Simulation summary

Q: What does DFT-HSE06 give for monoclinic Sr₂Ge₃O₈ (No. 12)?
A: The lattice constant a is 11.77 Å, the lattice constant b is 5.975 Å, the lattice constant c is 4.968 Å, the density is 5.268 g/cm³, the mean distance to the nearest neighbour is 1.952 Å and the β of the conventional cell is 109.9 °.

Q: What does DFT-r2SCAN give for orthorhombic Nb₄Al (No. 69)?
A: The lattice constant a is 3.407 Å, the lattice constant b is 4.439 Å, the lattice constant c is 23.19 Å, the density is 7.549 g/cm³ and the mean distance to the nearest neighbour is 2.794 Å.

Task: estimate the DFT-HSE06 result for rhombohedral Ba₂PdSe (No. 166).
Answer: lattice constant a 4.640 Å, lattice constant c 23.10 Å, density 5.321 g/cm³ and mean distance to the nearest neighbour 3.298 Å

Q: What does r2SCAN+rVV10 give for trigonal Ti₂SnPtS₈ (No. 156) (-1.6% biaxial strain in the (0001) plane)?
A: The lattice constant a is 3.460 Å, the lattice constant c is 23.04 Å, the density is 4.630 g/cm³, the mean distance to the nearest neighbour is 2.439 Å, the shortest distance from Pt to its first shell of neighbours is 2.372 Å and the longest distance from Pt to its first shell of neighbours is 2.374 Å.

Task: estimate the DFT-PBEsol result for tetragonal Pd₂Ni (No. 139) (spins ferromagnetic).
Answer: lattice constant a 2.704 Å, lattice constant c 10.90 Å, density 11.32 g/cm³ and mean distance to the nearest neighbour 2.571 Å

Q: What does DFT-PBEsol give for Pr2S2Te (I4/mmm)?
A: The lattice constant a is 4.416 Å, the lattice constant c is 13.67 Å, the density is 5.899 g/cm³ and the mean distance to the nearest neighbour is 2.883 Å.

Q: What does DFT-r2SCAN give for monoclinic V₄CuAgGa₂ (No. 6)?
A: The lattice constant a is 4.159 Å, the lattice constant b is 3.125 Å, the lattice constant c is 8.611 Å, the density is 7.651 g/cm³, the mean distance to the nearest neighbour is 2.560 Å and the β of the conventional cell is 93.58 °.

Q: What does DFT-HSE06 give for a 2D form of ordered W₀.₅Mo₀.₅O₃?
A: The lattice constant a is 3.690 Å, the lattice constant b is 3.822 Å, the mean distance to the nearest neighbour is 1.761 Å, the height between the outermost atoms is 6.303 Å, the shortest distance from W to its first shell of neighbours is 1.681 Å and the longest distance from W to its first shell of neighbours is 2.043 Å.

Q: What does DFT-r2SCAN give for TiSi3NbC5 (P3m1) (-0.5% uniaxial strain along [0001])?
A: The lattice constant a is 3.187 Å, the lattice constant c is 13.24 Å, the density is 4.064 g/cm³, the mean distance to the nearest neighbour is 1.927 Å, the shortest distance from Nb to its first shell of neighbours is 2.017 Å and the longest distance from Nb to its first shell of neighbours is 2.165 Å.

Task: estimate the DFT-r2SCAN result for tetragonal HfTiSi (No. 129).
Answer: lattice constant a 3.759 Å, lattice constant c 7.260 Å, density 8.239 g/cm³ and mean distance to the nearest neighbour 2.692 Å

Q: What does DFT-r2SCAN give for orthorhombic V₂CrRh₅ (No. 38) (Amm2 order with 100% unlike pairs) (remark: not the ground state)?
A: The lattice constant a is 4.296 Å, the lattice constant b is 5.418 Å, the lattice constant c is 9.238 Å, the density is 10.32 g/cm³ and the mean distance to the nearest neighbour is 2.625 Å.

Q: What does DFT-r2SCAN give for orthorhombic SrCu₂SiTe₄ (No. 23)?
A: The lattice constant a is 7.024 Å, the lattice constant b is 7.911 Å, the lattice constant c is 8.541 Å, the density is 5.271 g/cm³ and the mean distance to the nearest neighbour is 2.623 Å.

Task: estimate the DFT-HSE06 result for CdHgZn2S4 (C2).
Answer: lattice constant a 8.040 Å, lattice constant b 11.21 Å, lattice constant c 5.686 Å, density 5.243 g/cm³ and mean distance to the nearest neighbour 2.404 Å

Task: estimate the DFT-r2SCAN result for Cu3Co4Ni5 (Pmm2) (at 15 GPa).
Answer: lattice constant a 3.367 Å, lattice constant b 3.493 Å, lattice constant c 10.43 Å, density 9.745 g/cm³, mean distance to the nearest neighbour 2.410 Å and shortest distance from Co to its first shell of neighbours 2.396 Å

Q: What does DFT-r2SCAN give for monoclinic Sr₂LaWO₆ (No. 12) (+1% biaxial strain in the (001) plane)?
A: The lattice constant a is 10.23 Å, the lattice constant b is 6.004 Å, the lattice constant c is 6.004 Å, the density is 6.502 g/cm³, the mean distance to the nearest neighbour is 2.129 Å and the shortest distance from W to its first shell of neighbours is 1.968 Å.

Q: What does DFT-r2SCAN give for orthorhombic Nb₄Mo₂Si₃Ge (No. 38)?
A: The lattice constant a is 3.546 Å, the lattice constant b is 9.366 Å, the lattice constant c is 9.361 Å, the density is 7.696 g/cm³ and the mean distance to the nearest neighbour is 2.525 Å.

Task: estimate the DFT-HSE06 result for orthorhombic MgHg₂ZnTe₄ (No. 25) (-1% uniaxial strain along [001]).
Answer: lattice constant a 4.565 Å, lattice constant b 9.160 Å, lattice constant c 6.346 Å, density 6.266 g/cm³, mean distance to the nearest neighbour 2.736 Å and shortest distance from Te to its first shell of neighbours 2.663 Å

Task: estimate the DFT-PBEsol result for monoclinic cobalt metaborate (No. 15) (spins parallel).
Answer: lattice constant a 9.355 Å, lattice constant b 5.476 Å, lattice constant c 4.384 Å, density 4.485 g/cm³ and mean distance to the nearest neighbour 1.543 Å
Experiment gives CoB2O4 (C2/c) a = 9.346, b = 5.62, c = 4.433 Å (on the paper's own axes).

Task: estimate the r2SCAN+D3(BJ) result for trigonal ZrTaS₂Te₂ (No. 156) (-2.4% uniaxial strain along [1-100]).
Answer: lattice constant a 3.602 Å, lattice constant c 12.84 Å, density 6.712 g/cm³, mean distance to the nearest neighbour 2.614 Å, shortest distance from S to its first shell of neighbours 2.483 Å and longest distance from S to its first shell of neighbours 2.528 Å

Task: estimate the DFT-r2SCAN result for trigonal Ga₄Al₂As₃Sb₃ (No. 156) (-3% biaxial strain in the (0001) plane).
Answer: lattice constant a 4.058 Å, lattice constant c 20.81 Å, density 5.162 g/cm³, mean distance to the nearest neighbour 2.493 Å, shortest distance from Ga to its first shell of neighbours 2.442 Å and longest distance from Ga to its first shell of neighbours 2.646 Å

Q: What does DFT-r2SCAN give for orthorhombic FeMnNi₃ (No. 63) (at 2.5 GPa)?
A: The lattice constant a is 3.325 Å, the lattice constant b is 18.52 Å, the lattice constant c is 3.703 Å, the density is 8.355 g/cm³, the mean distance to the nearest neighbour is 2.439 Å and the shortest distance from Mn to its first shell of neighbours is 2.488 Å.

Q: What does DFT-HSE06 give for monoclinic Ba₄Sr₃MgGe₄ (No. 6)?
A: The lattice constant a is 8.515 Å, the lattice constant b is 5.126 Å, the lattice constant c is 9.551 Å, the density is 4.491 g/cm³, the mean distance to the nearest neighbour is 3.230 Å and the β of the conventional cell is 91.68 °.

Task: estimate the DFT-r2SCAN result for monoclinic Cr₄CP₃ (No. 5).
Answer: lattice constant a 8.196 Å, lattice constant b 7.842 Å, lattice constant c 5.881 Å, density 5.899 g/cm³, mean distance to the nearest neighbour 2.099 Å and β of the conventional cell 111.2 °

Q: What does DFT-r2SCAN give for hexagonal niobium monosulfide (No. 187) (+2.25% biaxial strain in the (0001) plane)?
A: The lattice constant a is 3.375 Å, the lattice constant c is 3.266 Å, the density is 6.441 g/cm³, the mean distance to the nearest neighbour is 2.542 Å, the shortest distance from Nb to its first shell of neighbours is 2.542 Å and the longest distance from Nb to its first shell of neighbours is 2.542 Å.
As measured, unstrained NbS (P-6m2) has a = 3.35, c = 3.2 Å (diffraction).

Task: estimate the DFT-HSE06 result for trigonal RaSb₂O₆ (No. 162).
Answer: lattice constant a 5.334 Å, lattice constant c 5.982 Å, density 6.371 g/cm³, mean distance to the nearest neighbour 2.083 Å, shortest distance from Sb to its first shell of neighbours 1.995 Å and longest distance from Sb to its first shell of neighbours 1.995 Å

Q: What does DFT-r2SCAN give for orthorhombic URe₂ (+3% biaxial strain in the (001) plane)?
A: The lattice constant a is 6.016 Å, the lattice constant b is 9.166 Å, the lattice constant c is 7.975 Å, the density is 18.44 g/cm³, the mean distance to the nearest neighbour is 2.606 Å and the shortest distance from U to its first shell of neighbours is 2.634 Å.
Experiment gives URe2 (Cmcm) a = 5.6, b = 9.18, c = 8.46 Å (diffraction, on the paper's own axes).

Q: What does DFT-r2SCAN give for monoclinic ordered Hf₀.₁₂₅Zr₀.₈₇₅Si (No. 8)?
A: The lattice constant a is 10.61 Å, the lattice constant b is 7.582 Å, the lattice constant c is 6.986 Å, the density is 6.157 g/cm³, the mean distance to the nearest neighbour is 2.596 Å and the β of the conventional cell is 90.07 °.

Task: estimate the DFT-r2SCAN result for hexagonal YPt₂Sn (No. 194) (+3% uniaxial strain along [1-100]).
Answer: lattice constant a 4.616 Å, lattice constant c 9.038 Å, density 12.17 g/cm³, mean distance to the nearest neighbour 2.801 Å, shortest distance from Y to its first shell of neighbours 2.992 Å and longest distance from Y to its first shell of neighbours 3.062 Å

Task: estimate the r2SCAN+D3(BJ) result for monoclinic C₄H₁₁NO₂ (No. 14) (at 4.5 GPa).
Answer: lattice constant a 5.459 Å, lattice constant b 9.659 Å, density 1.595 g/cm³, mean distance to the nearest neighbour 1.115 Å, shortest distance from C to its first shell of neighbours 1.087 Å and longest distance from C to its first shell of neighbours 1.522 Å
In experiments on C4H11NO2 (P21/c), a = 6.086 Å (single crystal, 200 K, single-crystal X-ray diffraction, on the paper's own axes).

Task: estimate the DFT-PBEsol result for Fe3Pt2Ni (C2/m) (at 9 GPa).
Answer: lattice constant a 12.73 Å, lattice constant b 2.609 Å, lattice constant c 4.449 Å, density 13.93 g/cm³ and mean distance to the nearest neighbour 2.512 Å

Q: What does DFT-r2SCAN give for cubic AsTe (No. 225)?
A: The lattice constant a is 5.902 Å, the density is 6.544 g/cm³ and the mean distance to the nearest neighbour is 2.951 Å.

Task: estimate the DFT-HSE06 result for orthorhombic ordered Cd₀.₇₅Hg₀.₂₅Te (No. 42) (+0.75% uniaxial strain along [110]).
Answer: lattice constant a 9.279 Å, lattice constant b 9.344 Å, lattice constant c 13.08 Å, density 6.141 g/cm³, mean distance to the nearest neighbour 2.843 Å and shortest distance from Cd to its first shell of neighbours 2.842 Å